[r²SCAN] O2 Ti1 [P-31m]: volume = 10.3 Å³/atom; vs experimental value: O2 Ti1 (P42/mnm): volume = 10.41 Å³/atom (diffraction)
[r²SCAN] B1 Fe1 Rh1 [Cmcm]: volume = 10.3 Å³/atom
[r²SCAN] Ag1 Ge20 N40 Zn19 [P1]: volume = 11.4 Å³/atom
[r²SCAN] O5 Te1 Zr1 [P2_1/c]: volume = 12.2 Å³/atom
[r²SCAN] Ba3 Ge1 Nb32 O56 [Pm]: volume = 12.5 Å³/atom
[r2SCAN+U] MnVO3 [P-1]: volume = 10.6 Å³/atom
[r²SCAN] Ba2 Co1 Si1 [R3m]: volume = 35.9 Å³/atom
[r2SCAN+U] Cu1 K2 O8 V2 [P2_1]: volume = 15.5 Å³/atom